Al4NPAs2 [#82] by GFN1-xTB (tight binding) → bulk modulus 74 GPa
K6CdCl8 [#225] by HSE06@PBE → computed VBM–CBM gap 5.4 eV
Co2Pd [#71], -3% (001) biaxial strain by PBEsol → lattice parameter a 2.512 Å, lattice constant b 3.390 Å, c-axis length 8.182 Å, density ρ 10.69 g/cm3, average nearest-neighbour interatomic distance 2.429 Å, distance from palladium to the closest atom in its first coordination shell 2.512 Å
NaCaLaCl6 [#149] by PBEsol → ΔHf -2.3 eV/atom
Cs2PbSiO4 [P-3m1] by PBEsol → volume 17 Å³ per atom
CrO3 [#40] by HSE06 → computed direct band gap 3.445 eV; vs experiment: optical gap = 2.0 eV
Co2GeSi [#4], -0.75% [100] uniaxial strain by r2SCAN → computed VBM–CBM gap 0.0 eV
Ba3Mg2Bi3 [#115], 1.5 GPa by PBE+D3 (remark: doubtful: the average over energy may be far from the value at the Fermi level itself, and can even change the other way) → DOS within ~0.2 eV of EF 0.371 states/eV per atom
ScInSe2Te [R3m] by PBE+D3(BJ) → volume 26 Å³ per atom
rock salt SnS by PBE → GH 31.45 GPa, Young's modulus (Voigt–Reuss–Hill average) 79.16 GPa, second-order elastic constant C11 132.0 GPa, second-order elastic constant C12 15.98 GPa, second-order elastic constant C44 20.34 GPa, Poisson's ratio νH in the Hill approximation 0.259; vs experiment: SnS (Pnma): shear modulus = 23.1 GPa (at room temperature, from the speeds of sound, on a sintered polycrystal), Young's modulus = 39.6 GPa (ultrasonic pulse echo), Poisson's ratio = 0.251 (polycrystal, 97% dense, ultrasonic longitudinal and transverse speeds)
HfWN2 [#187] by LAK (remark: doubtful: it includes the strain energy of another functional's geometry) → ΔHf -0.8 eV/atom
NiAlF5 [#12] by HSE06 → computed VBM–CBM gap 6.0 eV